Calculated properties

| Formula | Symmetry | Theory | Remark | Result | experiment |
|---|---|---|---|---|---|
| chalcopyrite CuBSe₂ | I4̄2d, tetragonal | HSE06 hybrid DFT | - | calculated minimum direct energy gap 2.40 eV; calculated energy gap including spin-orbit interaction 2.36 eV | - |
| SnGeS₃ | P2₁/c, monoclinic | HSE06 hybrid DFT | - | calculated minimum direct energy gap 2.34 eV | band gap = 2.23 eV |
| SnGe₂O₆ | C2/c, monoclinic | r2SCAN meta-GGA | - | calculated minimum direct energy gap 3.16 eV | - |
| Ba₃Bi₂NbO₉ | C2/m, monoclinic | HSE06 hybrid DFT | - | calculated minimum direct energy gap 1.44 eV | - |
| ZrNbO₄ | C2/m, monoclinic | r2SCANh | - | calculated minimum direct energy gap 1.26 eV; calculated energy gap including spin-orbit interaction 1.01 eV; mass density 4.94 g/cc; E_hull (compound itself excluded from the hull) 111 meV/atom | - |
| kesterite Ag₂ZnSiS₄ | - | HSE06 hybrid DFT | - | calculated minimum direct energy gap 3.02 eV | Ag2ZnSiS4 (monoclinic, Pc): band gap = 3.28 eV (direct) |
| Mg3TeO6 | R-3 | HSE06 hybrid DFT | - | calculated minimum direct energy gap 5.34 eV | - |
| TiOS | P2₁3, cubic | HSE06 hybrid DFT | - | calculated minimum direct energy gap 2.86 eV | - |
| Mg₂In₂SeS₄ | P3̄m1, trigonal | HSE06 hybrid DFT | - | calculated minimum direct energy gap 1.23 eV | - |
| ordered In₀.₇₅Al₀.₂₅P | P4̄3m, cubic | HSEsol | - | calculated minimum direct energy gap 2.08 eV; calculated energy gap including spin-orbit interaction 2.04 eV; mass density 4.34 g/cc; E_hull (compound itself excluded from the hull) 9 meV/atom | In0.75Al0.25P (alloy, P63mc): band gap = 2.05 eV (nanostructure, 300 K, cathodoluminescence) |
| K₃AlO₃ | C2/m, monoclinic | HSE06 hybrid DFT | - | calculated minimum direct energy gap 4.63 eV | - |
| RbErZnSe₃ | Cmcm, orthorhombic | HSE06 hybrid DFT | 4f levels left out | calculated minimum direct energy gap 3.10 eV | - |
| Ga2GeS | I-42d | HSE06 hybrid DFT | - | calculated minimum direct energy gap 1.57 eV | - |
| CdAlBiTe | R3m, rhombohedral | HSE06 hybrid DFT | - | calculated minimum direct energy gap 0.58 eV; mass density 5.90 g/cc; E_hull (compound itself excluded from the hull) 4 meV/atom | - |
| ordered In₀.₂₅Al₀.₇₅N | Cm, monoclinic | r2SCANh | - | calculated minimum direct energy gap 3.50 eV; calculated energy gap including spin-orbit interaction 3.50 eV; mass density 4.53 g/cc; E_hull (compound itself excluded from the hull) 86 meV/atom | - |
| AgCu2NbSe4 | P-42m | HSE06 hybrid DFT | - | calculated minimum direct energy gap 2.70 eV | - |
| CuHg₂AlS₄ | I4̄, tetragonal | HSE06 hybrid DFT | - | calculated minimum direct energy gap 1.34 eV | - |
| Cu2CdIn2Se5 | Cm | HSE06 hybrid DFT | - | calculated minimum direct energy gap 0.61 eV; mass density 5.59 g/cc; E_hull (compound itself excluded from the hull) 12 meV/atom | - |
| beta-germanium(IV) selenide | P2₁/c, monoclinic | HSE06 hybrid DFT | - | calculated minimum direct energy gap 2.44 eV | band gap = 2.74 eV (at an unstated temperature) |
| dysprosium orthoniobate | I4₁/a, tetragonal | HSE06 hybrid DFT | 4f levels left out | calculated minimum direct energy gap 5.64 eV | DyNbO4 (C2/c): optical gap = 4.93 eV (from a fit with excitons, not a Tauc plot, at room temperature, by diffuse reflectance, on a powder) |
| NaInP₂Se₆ | Fdd2, orthorhombic | HSE06 hybrid DFT | - | calculated minimum direct energy gap 2.60 eV | - |
| Al₂SiTe | P3̄m1, trigonal | HSE06 hybrid DFT | - | calculated minimum direct energy gap 0.72 eV; calculated energy gap including spin-orbit interaction 0.42 eV | - |
| ordered Hg₀.₂₅Zn₀.₇₅O | Pmn2₁, orthorhombic | HSE06 hybrid DFT | - | calculated minimum direct energy gap 1.23 eV | - |
| MgIn₂SnAs₄ | I4̄2m, tetragonal | HSE06 hybrid DFT | - | calculated minimum direct energy gap 0.92 eV | - |